Calculated properties

MS-PBEl run on Ti5Si in Cmmm, No. 65, Mn_Ti center (site 1 of 3), 1/30 substitution finished: density of states within about 0.4 eV of the Fermi level = 1.232 states/eV per atom
DFT (LDA) run on Sr2Pd3Ge in R-3m, No. 166, Pd_Ge^0 center, supercell of 24 atoms finished: density of states within about 0.4 eV of the Fermi level = 0.386 states/eV per atom
AM05 run on Ba9In4 in P-1, No. 2, V_Ba^0 center (3-fold site), supercell of 26 atoms finished: density of states within about 0.4 eV of the Fermi level = 1.099 states/eV per atom
DFT (r2SCAN) run on Si5C in P-4m2, Ge substituting for C, 1 in 8 finished: density of states within about 0.4 eV of the Fermi level = 0.034 states/eV per atom
hybrid DFT (HSE06) run on Ba4In2O in I41/amd, No. 141, Zn_In center, 1/8 substitution finished: density of states within about 0.4 eV of the Fermi level = 0.346 states/eV per atom
hybrid DFT (HSE06) run on Ba6PdN in C2/m, No. 12, Pb_Pd center, 25% Pb doping finished: density of states within about 0.4 eV of the Fermi level = 0.824 states/eV per atom
DFT (LDA) run on Y6As2PS3 in P-1, neutral As vacancy, 36-atom cell finished: density of states within about 0.4 eV of the Fermi level = 0.355 states/eV per atom
optB88-vdW run on B2 cobalt monoaluminide in Pm-3m, No. 221, Zn_Al center, 1/16 substitution finished: density of states within about 0.4 eV of the Fermi level = 0.434 states/eV per atom
vdW-DF3-opt1 run on Sc8Si3Te4Se in R-3m, No. 166 finished: density of states within about 0.4 eV of the Fermi level = 0.359 states/eV per atom
r2SCAN+D3(BJ) run on LaYP2 in R-3m, No. 166, V_Y^0 center, supercell of 28 atoms finished: density of states within about 0.4 eV of the Fermi level = 0.439 states/eV per atom
rev-vdW-DF2 run on WVS2Se2 in P1, No. 1, As_S center (site 4 of 4), 1/8 substitution (remark: doubtful: the cell may not be fully relaxed) finished: density of states within about 0.4 eV of the Fermi level = 0.603 states/eV per atom
vdW-DF2 run on NiCu8Al3 in C2, No. 5, Li_Cu center (site 5 of 5), 1/32 substitution finished: density of states within about 0.4 eV of the Fermi level = 0.337 states/eV per atom
hybrid DFT (HSE06) run on SrCaAg2 in Pmma, No. 51, Sr_i^0 center, supercell of 32 atoms finished: density of states within about 0.4 eV of the Fermi level = 0.494 states/eV per atom
BEEF-vdW run on Ba2CoAgN in P4/mmm, No. 123, Cl_N center, 1/6 substitution finished: density of states within about 0.4 eV of the Fermi level = 0.545 states/eV per atom
hybrid DFT (HSE06) run on Zr3MoC2N2 in P1, neutral C vacancy (next to 1 Mo and 5 Zr), 32-atom cell finished: density of states within about 0.4 eV of the Fermi level = 0.276 states/eV per atom
DFT (r2SCAN) run on Y2ScGaN in P4/mmm, No. 123 finished: density of states within about 0.4 eV of the Fermi level = 0.442 states/eV per atom
optB88-vdW run on ScIrGa2 in P21/m, No. 11 finished: density of states within about 0.4 eV of the Fermi level = 0.569 states/eV per atom
GAM run on MgCdTe2 in C2/m, No. 12 (remark: doubtful: the average over energy may be far from the value at the Fermi level itself, and can even change the other way) finished: density of states within about 0.4 eV of the Fermi level = 0.348 states/eV per atom
DFT-PBEsol run on cubic BaOsO3 finished: density of states within about 0.4 eV of the Fermi level = 0.639 states/eV per atom, spin polarisation near the Fermi level = -1.40 %, largest spin moment on one atom = 0.292 μB
hybrid DFT (HSE06) run on ScNi4Cu in F-43m, No. 216, Cu_Ni^0 center, supercell of 24 atoms finished: density of states within about 0.4 eV of the Fermi level = 0.514 states/eV per atom
HSE12 run on CdSnS2 in P4/mmm, No. 123 finished: density of states within about 0.4 eV of the Fermi level = 0.098 states/eV per atom
LAK run on NbWTi2O8 in Pmmm finished: density of states within about 0.4 eV of the Fermi level = 0.529 states/eV per atom
DFT-PBEsol run on Zr2V3Pt in P63/mmc, No. 194 finished: density of states within about 0.4 eV of the Fermi level = 1.009 states/eV per atom, shear modulus (Hill average) = 73.79 GPa, Young's modulus (Hill average) = 195.0 GPa, elastic constant C11 = 265.7 GPa, elastic constant C12 = 131.3 GPa, elastic constant C13 = 134.5 GPa
DFT-PBEsol run on L12 MnPt3 in Pm-3m, Mg substituting for Mn, 1 in 8 finished: density of states within about 0.4 eV of the Fermi level = 0.823 states/eV per atom, spin polarisation near the Fermi level = 32.28 %, net spin moment of the cell = 28.6 μB, largest spin moment on one atom = 3.743 μB
r2SCAN+SOC run on Hf4Ti2CN5 in P3m1, No. 156 finished: density of states within about 0.4 eV of the Fermi level = 0.296 states/eV per atom
hybrid DFT (HSE06) run on Ta5Al3 in Cmmm, No. 65, Nb_Ta center (site 1 of 3), 1/20 substitution finished: density of states within about 0.4 eV of the Fermi level = 0.441 states/eV per atom
HISS run on ErIr2Si2 in I4/mmm, No. 139 finished: density of states within about 0.4 eV of the Fermi level = 0.209 states/eV per atom, spin polarisation near the Fermi level = 1.71 %, largest spin moment on one atom = 3.005 μB [experimental value: ordered moment 8.76 μB (for Er, neutron diffraction and Mössbauer study)]
HISS run on Zr3AuC in Cmcm, No. 63 finished: density of states within about 0.4 eV of the Fermi level = 0.420 states/eV per atom
DFT (LDA) run on TaVW4Mo2 in P-4m2, No. 115, Nb_Ta center, 1/4 substitution finished: density of states within about 0.4 eV of the Fermi level = 0.470 states/eV per atom
AM05 run on WAl12 in Im-3, No. 204 (remark: doubtful) finished: density of states within about 0.4 eV of the Fermi level = 0.323 states/eV per atom
DFT-PBEsol run on Ca2Ru2O7 in I41/amd, No. 141, Zn_Ru center, 1/8 substitution finished: density of states within about 0.4 eV of the Fermi level = 0.689 states/eV per atom
DFT-PBEsol run on La2Cu2O5 in Pbam, Se substituting for Cu, 1 in 8 finished: density of states within about 0.4 eV of the Fermi level = 0.196 states/eV per atom